Computed values

revPBE gives Co₂CuAl in Pmmm, No. 47 (on the lattice of Ta2CuAl) a net magnetic moment μ of 0.7 Bohr magnetons per atom.

PET-OMat-S (machine-learned potential) gives LiRhIn₂ in Fm3̄m, No. 225 a ΔH_f of -0.4 eV per atom.

TPSS predicts that ordered Hf₀.₅Zr₀.₅N in P6̄m2, No. 187 (+1.6% biaxial strain in the (0001) plane, other dimensions held) has a density of states within about 0.2 eV of the Fermi energy of 0.249 states/eV per atom.

LDA gives lithium hydride (LiH) in Fm3̄m, No. 225 (-2% biaxial strain in the (111) plane) an average high-frequency dielectric constant of 4.967. As measured, unstrained LiH (Fm-3m) has an electronic permittivity of 3.61.

r²SCAN gives ordered CuCl₀.₈Br₀.₂ in I4/mmm, No. 139 a hole effective mass (harmonic mean over directions) of 0.859 m0.

PBE+D3(BJ) gives HgBi₂TiO₆ in P4mm, No. 99 (at 2 GPa) a V/N of 15 Å^3/atom.

PET-MAD-S 1.6+D3(BJ) (machine-learned potential) predicts that ordered Hf₀.₇₅Zr₀.₂₅S₁.₅Se₀.₅ in Pm, No. 6 (remark: without LO-TO splitting) has a highest optical phonon frequency at Γ of 325 cm^-1.

MACE-MPA-0 (machine-learned potential) gives ScInO₂Se in P2/m, No. 10 a lowest ω_opt(Γ) (< 0 if imaginary) of -30.97 cm^-1.